Calculated properties

formula	symmetry	case	functional	remark	result	experiment
NbTaGe	I4/mmm	-	MACE-MPA-0 (machine-learned potential)	without LO-TO splitting	maximum zone-center phonon frequency (no LO-TO splitting) 247 cm⁻¹	-
Sc5AgS8	No. 216	(111)-plane biaxial strain: +1%	SevenNet-l3i5 (machine-learned potential)	-	elastic strain energy 1.423 meV atom⁻¹; mean in-plane normal stress in the tension-positive convention 1.017 GPa	-
HfSnSeTe3	No. 6	-	r²SCAN+rVV10	-	bulk modulus K 25 GPa	-
In2Al2SbAs3	No. 65	-	DFT (PBEsol)	-	atomic volume 22 A^3/atom	-
C2N2O6Se2	No. 15	-	r²SCAN+D3(BJ)-ATM	-	wavenumber of the lowest-lying optical phonon at the Brillouin zone centre (negative if imaginary) 35.50 cm⁻¹; orientationally averaged electronic relative permittivity εr,∞ 2.925; long-wavelength index of refraction (isotropic average) 1.710	-
MgCd2HgSTe3	No. 6	-	PET-OMat-S (machine-learned potential)	-	shear modulus (VRH average) 13.22 GPa; VRH Young's modulus 35.35 GPa; VRH Poisson's ratio 0.337; longitudinal wave velocity of the polycrystalline aggregate 3.158 km s⁻¹; polycrystalline transverse sound velocity 1.565 km s⁻¹; Debye temperature from elastic wave velocities 162.6 K	-
InB3N3Sb	No. 8	-	HSE06 hybrid DFT	doubtful: it relaxed to a cell whose proportions differ from the given one's by over 8%	atomic volume 19 A^3/atom	-
Hf3VSe8	No. 166	-	rev-vdW-DF2+SOC	-	theoretical bandgap 0.0 eV	-
MnIrP	No. 189	-	DFT (PBEsol)	-	bulk modulus K 231 GPa	-
BeCu4S5	No. 160	(11-20)-plane biaxial strain: +1%	DFT (PBEsol)	-	atomic volume 16 A^3/atom	-
W	No. 229	-1.5% [110] uniaxial strain	GFN1-xTB (tight binding)	-	atomic volume 17 A^3/atom	unstrained W (Im-3m): volume = 15.85 Å³/atom (298 K, diffraction)
hcp Al	P63/mmc	-	r2SCAN meta-GGA	-	atomic volume 16 A^3/atom	Al (Fm-3m): volume = 16.60 Å³/atom (diffraction)
AlB2-type CrB2	No. 191	-	DFT-LDA	-	magnetic moment 0.0 μB/atom	-
ZrTiSe4	No. 10	-1% [010] uniaxial strain	r²SCAN+D3(BJ)	-	longest Se–neighbour distance in the first coordination sphere 2.670 Å; average transverse strain 0.196 %	-
NbRuFeIn	No. 216	-	DFT (PBEsol)	-	DOS within ~0.2 eV of EF 0.260 states/eV per atom; avg. Fermi velocity vF 1.984 10⁵ m/s	-
TaCo	No. 11	-	r²SCAN+rVV10	-	formation energy -0.2 eV atom⁻¹	-